DFT results

| Formula | Space group | Case | Functional | Remark | Result | experiment |
|---|---|---|---|---|---|---|
| ordered Ge0.5Si0.5O2 | Fdd2 | +3% uniaxial strain parallel to [001] | HSE | - | calculated band gap 6.33 eV | - |
| Mo2CrSi6 | C222 | - | r²SCAN | - | density 5.941 g/cm³; mean distance to the nearest neighbour 2.496 Å; lattice constant a 4.507 Å; lattice constant b 7.883 Å; lattice constant c 6.488 Å; mean distance from the Mo site to its 10 nearest neighbours 2.591 Å | - |
| LaAlRu2O6 | R3 | - | GGA-PBEsol | - | volume 11.0 Å³/atom | - |
| PbSnBi2 | Fm-3m | - | MACE-MPA-0 (machine-learned potential) | without LO-TO splitting | highest zone-center phonon frequency 64 cm-1 | - |
| BaMg3Ge8O20 | Pm | - | r²SCAN | - | mean distance from the Ba site to its 8 nearest neighbours 2.595 Å | - |
| MgAlInSiO6 | R3 | - | HSE | - | lattice constant a 4.911 Å; lattice constant c 13.76 Å; density 5.031 g/cm³; mean distance to the nearest neighbour 1.857 Å | - |
| C12H8N2O4 | P-1 | - | HSEsol | - | calculated band gap 3.38 eV | - |
| KTlCdSnS4 | I222 | - | PET-OMat-S (machine-learned potential) | - | volume 27.1 Å³/atom | - |
| VCrO2 | R-3m | spins parallel | vdW-DF2 | - | net magnetic moment 0.68 μB/atom | - |
| hexagonal Mn3Sn | P63/mmc | - | HSE03 | - | density of states within about 0.2 eV of the Fermi level 0.537 states/eV per atom; spin polarisation near the Fermi level -61.15 %; largest spin moment on one atom 4.293 μB | ordered moment = 3 μB (hexagonal, AB-stacked breathing kagome, for Mn, neutron diffraction) |
| C30H12O4 | P-1 | P = 8 GPa | r²SCAN+D3(BJ) | - | mean electron effective mass 1.74 m_e | - |
| FePdCu2 | I-4m2 | 120° spin spiral | HSE | - | density of states within about 0.4 eV of the Fermi level 0.275 states/eV per atom; largest spin moment on one atom 3.468 μB; energy relative to the parallel start 110.4 meV per Fe atom | - |
| BeSiSb2 | Amm2 | - | r²SCAN | - | energy relative to the I-42d order 60.40 meV/atom | - |
| NbMoAlC | P-3m1 | - | GGA-PBEsol | - | lowest optical phonon at the zone centre (negative if imaginary) 83.94 cm⁻¹ | - |
| Cs2CdSnTeSe3 | Cmc2_1 | - | GGA-PBEsol | - | formation energy -0.78 eV/atom | - |
| SrLu2HfO6 | R-3 | biaxial ε∥ = -2%, (0001) plane | HSE | - | calculated smallest direct gap 6.136 eV; hole mass (harmonic mean over directions) 3.008 m_e; energy relative to the unstrained cell 12.48 meV/atom; mean in-plane stress, positive in tension -6.724 GPa | - |